Simulation summary

[AM05] Cr2HgS4 [Fd-3m]: V/N = 18.8 Å³ per atom
[rVV10] gray tin (Sn): calculated bandgap = 0.00 eV; vs experiment: band gap = 0.0 eV (α (gray tin), zero-gap)
[HSE06+D3] BaO6SrTi2 [Fm-3m]: V/N = 11.9 Å³ per atom
[RPA] Mg2Pb [Fm-3m], on the r2SCAN structure: E_coh = 2.09 eV atom⁻¹
[PBE0] beta-O2Pb: unit-cell parameter a = 4.973 Å, c lattice constant = 3.358 Å; vs experiment: a = 4.946, c = 3.379 Å (rutile)
[optB88-vdW] La3Se4 [I-43d]: unit-cell parameter a = 9.094 Å; vs experiment: a = 9.06 Å (diffraction)
[r²SCANh] CeVO4 [I41/amd]: c33 = 306 GPa, c44 = 40.1 GPa, c66 = 8.1 GPa
[PBE0] In3Ru [P42/mnm]: calculated bandgap = 1.13 eV
[HSE06+D3] monoclinic Al2Mo3O12 (remark: D3 may have made this false): static dielectric constant = 6.7
[G₀W₀@r²SCAN] alpha-Cd3P2 [P42/nmc], based on the r2SCAN crystal structure: calculated minimum direct band gap = 0.44 eV; vs experiment: band gap = 0.5 eV (bulk)
[revPBE] CdP2Si chalcopyrite: longitudinal sound speed = 5.66 km/s, shear-wave speed = 3.18 km/s, Debye characteristic temperature = 373 K; vs experiment: Debye temperature = 282 K (chalcopyrite)
[AM05] wurtzite SZn [P63mc]: c33 = 146 GPa, c44 = 29.4 GPa, c66 = 34.4 GPa; vs experiment: C33 = 140.8 GPa, C44 = 28.6 GPa, C66 = 32.4 GPa